MoC on 2.5 nm HfO2 and 0.7 nm SiO2, cap plane with 2 Al / Tsu-Esaki tunnelling with the PBEsol/HSE06 barrier and PBEsol band mass / log10 of the gate leakage -1.58 A/cm²
Heusler Co2FeGe (space group Fm-3m) / r2SCAN meta-GGA / net moment 1.50 μB/atom; vs expt.: saturation moment per atom 1.435 μB (full-Heusler)
Sr2Pb5O12 (space group C2/m) / HSE06 hybrid DFT / theoretical least direct gap 2.50 eV
CsHg (space group No. 166) / r2SCAN+rVV10 / net moment 0.00 μB/atom
γ-dicalcium silicate (space group No. 62) / an estimate of Eu²⁺'s light (r2SCAN+U ΔSCF and a learned potential's force constants) / estimated Stokes shift of Eu²⁺ 0.53 eV / estimated width of Eu²⁺'s emission band at 300 K 306 meV
tetradymite-type Hf2PTe2 / r2SCAN meta-GGA / volume 25.7 Å³/atom
Ba3TiO5 (space group No. 140) / r2SCAN meta-GGA / density 5.64 g/cm³ / energy above competing phases -7 meV/atom / cohesive energy 5.95 eV/atom
H–Si–Si–CH3 dimers / VASP (PBE, initial state) / Si 2p shift of the right atom 0.07 eV
LaZrSn (space group No. 129) / DFT (PBE) / volume 29.2 Å³/atom
Bi2HgS4 (space group No. 12) / r2SCAN+rVV10 / energy above competing phases 42 meV/atom
Cu: the Cu(111) surface with 1 Cl, 2 O and 1 H added, structure d50c9f / our DFT code (PBEsol) / energy from the start -0.73 eV
LuAuSn (10-13) surface (space group No. 187) / r2SCAN+rVV10 / surface energy 1.35 J/m2
neodymium vanadate (space group No. 180) / r2SCAN meta-GGA / volume 17.2 Å³/atom; vs expt.: NdVO4 (I41/amd): volume 14.39 Å³/atom (diffraction)
CsSbO3 (space group No. 148) / HSE06 hybrid DFT / theoretical least direct gap 4.31 eV
Cs2BeO2 (space group P21/c), (100) surface / r2SCAN+rVV10 / surface energy 0.27 J/m2
Be2Al3As3I4 (space group No. 20) / HSE06+D3 / energy of formation -0.55 eV/atom
Si: the Si(001) surface with 2 Cl and 2 H added, structure e47256 / our DFT code (PBEsol) / energy from the start 0.35 eV
LiTh2CCl2 (space group P-3m1), face: (0 0 1) / r2SCAN, with faces that PET-OMat relaxed and DFT didn't / formation energy of a 5 nm particle, from slabs that a learned potential alone relaxed -1.344 eV per atom
MoS2 with 10^20.6 niobium dopant atoms per cubic centimetre, synthesized at 900 °C with the anion share set to 0.8 / our DFT code (r2SCAN) (remark: an upper limit) / log10 of the compensating charge per cm³ 12
YSnGe (space group Cmcm) / r2SCAN meta-GGA / theoretical band gap 0.00 eV
Er2Fe2Tl (space group No. 65) / r2SCAN meta-GGA / volume 20.9 Å³/atom
ScMgGa (space group No. 189) / DFT (PBE) / net moment 0.00 μB/atom
GaSb with 10^18.77 zinc dopant atoms per cubic centimetre, synthesized at 520 °C with the anion share set to 0.5 / our DFT code (r2SCAN) (remark: an upper limit) / log10 of the compensating charge per cm³ 12
alpha-silver gallium oxide / r2SCAN+rVV10 / net moment 0.00 μB/atom